CsGe (I4_1/acd, #142) by HSEsol -> volume 37 Å³/atom; vs experiment: CsGe (P-43n): volume 39.77 Å³/atom (296 K, diffraction)